Simulation summary

Calculations on Zr8Co2Ni (space group C2/m) with r2SCAN meta-GGA yield an elastic stiffness constant C46 of 4.4 GPa.
With r2SCAN meta-GGA, we obtain for Nd2Co7B3 (space group P6/mmm) a cell volume per atom of 12.0 Å^3/atom. In the lab, Nd2Co7B3 (P6/mmm) shows a volume of 12.12 Å³/atom (diffraction).
Calculations on CrSiSe2F (space group P4/mmm) with r2SCAN meta-GGA yield a lightness in the CIE L*a*b* color space of 62, a CIELAB a* (+ red, − green) of 11, a CIE 1976 b* coordinate of 10 and a CIELAB chroma of 15.
With r2SCAN meta-GGA, we obtain for NaAg2F4 (space group I41/amd) a plasma energy ħω_p of 1.03 eV, a root mean square (RMS) electron velocity on the Fermi surface of 1.74 ×10⁵ m/s, a figure of merit ρ0λ of 88.1 ×10⁻¹⁶ Ω m², a min. plasma freq. of 0.11 eV, a plasma frequency along the direction where it is highest of 1.26 eV and a figure of merit ρλ along the optimal transport axis of 59.3 ×10⁻¹⁶ Ω m².